DFT results

Ti6AlBSb in P-6, hexagonal
functional: PET-OMat-S (machine-learned potential)
V/N: 16.3 Å³/atom

anti-NiAs-type NbN
functional: GGA-PBEsol
V/N: 10.4 Å³/atom
experiment: volume 10.55 Å³/atom (diffraction)

ordered Mg0.75Zn0.25O in Pm-3m, cubic
functional: SevenNet-l3i5 (machine-learned potential)
V/N: 9.8 Å³/atom

fcc Ag
functional: GGA-PBE
V/N: 17.8 Å³/atom
experiment: volume 17.05 Å³/atom (293 K, diffraction)

Hf4Sn2SiGeO16 in P-4m2
functional: r²SCAN
V/N: 12.0 Å³/atom

Rb2MnTe2 in Ibam
functional: PET-OMat-S (machine-learned potential)
V/N: 41.0 Å³/atom
experiment: volume 39.08 Å³/atom (diffraction)

wurtzite AlAs in P6_3mc, hexagonal, +3% biaxial strain in the (0001) plane
functional: GFN1-xTB (tight binding)
V/N: 22.7 Å³/atom
experiment: unstrained AlAs (F-43m): volume 22.67 Å³/atom (diffraction)

PbSn2Se3 in P-3m1, trigonal
functional: SevenNet-l3i5 (machine-learned potential)
V/N: 28.6 Å³/atom

GaIn2BN4 in P3m1
functional: GGA-PBEsol
V/N: 12.0 Å³/atom

Si2GeC in P6_3mc, hexagonal
functional: DFT-LDA
V/N: 14.7 Å³/atom

Mg4CdZnO6 in P2/m, monoclinic, at 12 GPa
functional: DFT-LDA
V/N: 9.3 Å³/atom

TaW2N3 in R32, rhombohedral, +1% biaxial strain in the (0001) plane
functional: GGA-PBE
V/N: 10.7 Å³/atom

ordered CdSe0.4Te0.6 in Cm, monoclinic
functional: Stillinger-Weber (force field)
V/N: 31.3 Å³/atom

La2ZnPbSi2 in Imm2
functional: MACE-MPA-0 (machine-learned potential)
remark: doubtful: it relaxed to a cell whose proportions differ from the given one's by over 8%
V/N: 24.9 Å³/atom

Ti2TaMo3 in Cmmm, orthorhombic, +1% biaxial strain in the (001) plane
functional: PET-OMAD-S (machine-learned potential)
V/N: 15.8 Å³/atom

ordered Ta0.25Nb0.75As0.5P0.5 in Cm, monoclinic, -2.4% uniaxial strain along [010]
functional: PET-OMat-S (machine-learned potential)
V/N: 16.8 Å³/atom